DFT results

crystal	symmetry	functional	ΔHf [eV atom⁻¹]	experimental value
HfAlBO5	P21/c, #14	r2SCAN meta-GGA	-3.20	-
CoC	R-3m	r2SCAN+rVV10	0.20	-
AgPtSe2	I41/amd	r2SCAN+rVV10	-0.17	-
Mo2Nb3C	P4132, #213	r2SCAN meta-GGA	-0.09	-
VAcO3	Imma, #74	r2SCAN+U	-3.27	-
hexagonal Pt2Si	-	r2SCAN meta-GGA	-0.65	Pt2Si (I4/mmm): formation enthalpy -190 kJ/mol (298.15 K, calorimetry)
Pt3P4	P-1, #2	r2SCAN+rVV10	-0.64	-
BP3N6	C2, #5	r2SCAN meta-GGA	-0.28	-